How well do first-principles methods describe La5Sb3 (P63/mcm)?

### Formation energy
| source | value | notes |
|---|---|---|
| DFT-PBEsol | -1.024 eV/atom | calculated |
| revTPSS | -1.038 eV/atom | calculated |
| PET-OMAD-S (machine-learned potential) | -0.967 eV/atom | calculated |
| SevenNet-0 (machine-learned potential) | -0.982 eV/atom | calculated |
| SevenNet-l3i5 (machine-learned potential) | -1.024 eV/atom | calculated |
| PET-MAD-S 1.6 (machine-learned potential) | -1.127 eV/atom | calculated |
| DFT (r2SCAN) | -1.181 eV/atom | calculated |
| r2SCAN+rVV10 | -1.187 eV/atom | calculated |
| PBE+D3(BJ) | -1.038 eV/atom | calculated |
| DFT-PBE | -1.009 eV/atom | calculated |
| measured | -853.7 kJ/mol, or -1.106 eV/atom | formation enthalpy, 300 K, direct-reaction isoperibol calorimetry |

### Lattice constant c
| source | value | notes |
|---|---|---|
| DFT-PBEsol | 6.537 Å | calculated |
| DFT (r2SCAN) | 6.685 Å | calculated |
| DFT-PBE | 6.673 Å | calculated |
| measured | 6.62 Å | D8_8 |

### Lattice constant a
| source | value | notes |
|---|---|---|
| DFT-PBEsol | 9.446 Å | calculated |
| DFT (r2SCAN) | 9.581 Å | calculated |
| DFT-PBE | 9.563 Å | calculated |
| measured | 9.42 Å | D8_8 |